Calculated properties

Formula & Space group & Case & Functional & Remark & Result & measured \\
\hline
MnCo6Pt & P4/mmm & (100) in-plane biaxial strain of +1.5% & r²SCAN & - & maximum local spin moment 3.315 μB & - \\
tantalum pentoxide (Ta2O5) & Pmmn & - & PET-OMat-S+D3(BJ) (machine-learned potential) & doubtful & volume per atom 14.0 A^3/atom & Ta2O5 (Pmmm): volume 12.73 Å³/atom (diffraction) \\
HfZrNb2O8 & Pmm2 & +1% biaxial strain in the (001) plane, other dimensions held & PW91 & - & computed energy band gap 0.00 eV & - \\
Ga5Sb4As & I-4m2 & - & PBE & - & volume per atom 28.8 A^3/atom & - \\
L10 NiCu & - & - & LDA & without LO-TO splitting & highest-frequency Γ mode without LO–TO splitting 300 1/cm & - \\
NaMoSO & R3m & (0001) in-plane biaxial strain of +2% & PW91 & - & density of states within about 0.2 eV of the Fermi energy 0.456 states/eV per atom; Fermi velocity averaged over the Fermi surface 4.265 10⁵ m/s & - \\
MnFeNi6 & P4/mmm & - & MEAM (force field) & - & G_H 82.12 GPa; E_VRH 213.9 GPa; single-crystal elastic constant C11 259.6 GPa; single-crystal elastic constant C12 140.5 GPa; single-crystal elastic constant C13 140.6 GPa; single-crystal elastic constant C33 261.2 GPa & - \\
NbMoO4 & C2/m & (010) in-plane biaxial strain of +1.2% & r²SCAN & - & longest Nb–X distance (X = first-shell neighbor) 2.086 Å; strain perpendicular to the (010) plane -0.288 % & - \\